monoclinic P5 Sn4 [C2/m, No. 12]; PBEsol; calculated band gap: 0.0 eV
rhombohedral As1 Be1 K4 P1 [R3m, No. 160]; PET-OMAD-S (machine-learned potential); bulk modulus B: 17 GPa
cubic Al1 Co2 Ta1 [Fm-3m, No. 225], (110)-plane biaxial strain: +1%; vdW-DF-cx; net spin moment: 0.4 μ_B/atom [measured: unstrained Al1 Co2 Ta1 (Fm-3m): saturation moment per atom = 0.375 μB]
orthorhombic I1 Li1 O2 [Cmcm, No. 63]; LDA (remark: doubtful: it relaxed to a cell whose proportions differ from the given one's by over 8%); bulk modulus B: 58 GPa
Hf3TaSiGe [Aem2]; r2SCAN; mean atomic volume: 18 Å^3/atom
orthorhombic Ni3 S2 [Cmcm, No. 63]; r2SCAN; electronic density of states near the Fermi level (within about 0.2 eV): 0.735 states/eV per atom
orthorhombic B1 C1 Ta1 W2 [Pmc21, No. 26]; r2SCAN; electronic density of states near the Fermi level (within about 0.2 eV): 0.466 states/eV per atom
Mn2PtPdNi2 [P4/mmm], at 4 GPa; r2SCAN; mean atomic volume: 13 Å^3/atom